At the GW (G0W0 from PBE) level, alpha-potassium bifluoride in I4/mcm (at a pressure of 8 GPa) shows a calculated bandgap of 11.99 eV.
According to GGA-PBEsol, CdHgS2 in Cm has a ΔHf of -0.39 eV per atom.
When unstrained Ti2InC (P63/mmc) is measured, the resistivity is 20 μΩ cm (300 K). At the GGA-PBEsol level, Ti2InC MAX phase ((0001) in-plane biaxial strain of +1%) shows a ρph(300 K) in the ab plane of 8.890 μΩ cm, an e-ph resistivity at room temperature (I ∥ c) of 40.97 μΩ cm, an electron-phonon mass enhancement parameter λ of 0.131 and an electronic MFP λe (T = 300 K) of 18.41 nm.
According to GGA-PBEsol, Al1 N2 Sc1 in P3m1 ((0001) in-plane biaxial strain of +1.2%) has a calculated bandgap of 3.15 eV.
At the LDA level, Br2 Cs1 Rb1 in P4/mmm shows a ΔE_mix vs. Fm-3m RbBr and Fm-3m CsBr of 12.47 meV per atom.
In experiments on unstrained Li3Sb (Fm-3m), the volume is 17.64 Å³/atom (diffraction). According to CHGNet 0.3.0 (machine-learned potential), β-lithium antimonide ((001) in-plane biaxial strain of -0.8%) has an atomic volume of 17.8 Å^3/atom.
In the lab, TiPtGe (F-43m) shows a = 5.935 Å (powder, diffraction). At the GGA-PBEsol level, MgAgAs-type TiPtGe shows a length of lattice vector a of 5.918 angstrom, a calculated density of 10.11 g/cc and a mean nearest-neighbour (NN) spacing of 2.563 angstrom.
At the GGA-PBEsol level, Al1 Cu3 In2 O6 in C2/m (remark: doubtful) shows an average ε∞ of 5.512 and a long-wavelength index of refraction (isotropic average) of 2.348.
Experiment gives YB2 (P6/mmm) at ambient pressure a volume of 12.12 Å³/atom (diffraction). At the GGA-PBE level, AlB2-type YB2 in P6/mmm (at 3 GPa) shows an atomic volume of 11.9 Å^3/atom.
In the lab, CaSe (Fm-3m) shows a band gap of 3.85 eV (NaCl type, single crystal, 2 K, indirect, X conduction band to Γ valence band). At the HSE06@PBE level, rock salt calcium selenide in Fm-3m shows a calculated bandgap of 3.07 eV.
At the GGA-PBEsol level, AlCu3 in Pmmm shows an electron-phonon mass enhancement parameter λ of 0.234 and an electronic MFP λe (T = 300 K) of 20.00 nm.
As measured, unstrained Al1 Hf1 Pd2 (Fm-3m) has a Debye temperature of 182 K (polycrystal, calorimetric, T³ term of the low-temperature heat capacity). At the PET-OMAD-S (machine-learned potential) level, Al1 Hf1 Pd2 in Fm-3m (same cell size and shape as HfCu2Al) shows a longitudinal sound speed in the polycrystalline material of 5.049 km s⁻¹, a polycrystalline transverse sound velocity of 1.851 km s⁻¹ and a Debye temperature from elastic constants of 256.9 K.
According to PBE+D3, Al1 Ga1 Sb2 in P-4m2 has a calculated Eg (direct) of 0.491 eV.
As measured, unstrained BaF2 (Fm-3m) has a smallest direct gap of 11.0 eV (far-UV reflectance). According to GGA-PBEsol, fluorite-type barium fluoride (-3% (111) biaxial strain, out-of-plane dimension fixed) has a calculated Eg (direct) of 7.093 eV.
In experiments on W (Im-3m), the resistivity is 5.49 μΩ cm (bulk). At the GGA-PBEsol level, α-tungsten shows a bulk resistivity at room temperature of 5.2 μΩ cm.
According to LDA, Au1 Ga1 in P2_13 has a density of states N(E) averaged over approximately EF ± 0.2 eV of 0.304 states/eV per atom.
According to LAK, ScPb3Se4 in Pm-3m (remark: doubtful: it includes the strain energy of another functional's geometry) has a ΔE_mix vs. Fm-3m ScSe and Fm-3m PbSe of 163.7 meV per atom.
At the GGA-PBEsol level, Hg1 Se1 Te1 Zn1 in R3m shows a bulk modulus B0 of 48 GPa.
At the WC level, lanthanum hexaboride in Pm-3m ((001) in-plane biaxial strain of -1.6%) shows a density of states N(E) averaged over approximately EF ± 0.2 eV of 0.125 states/eV per atom.
According to rSCAN, calcium metasilicate in R-3c has a calculated bandgap of 4.34 eV.
In the lab, PdO (P42/mmc) at ambient pressure shows a highest zone-centre phonon of 651 cm⁻¹ (single crystal, polarized Raman scattering). At the GGA-PBE level, tetragonal palladium oxide (at a pressure of 15 GPa) (remark: without LO-TO splitting) shows a highest phonon wavenumber at q = 0 (without LO–TO splitting) of 617 1/cm.
According to PET-OMat-S (machine-learned potential), Al1 Ge1 Li1 in P4/nmm has a ΔHf of -0.25 eV per atom.
According to PW91, Li2 Mg1 in Fd-3m has an atomic volume of 20.0 Å^3/atom.
According to GGA-PBEsol, Ge1 Ru2 Si1 in Fm-3m has a Debye temperature from elastic constants of 456.0 K.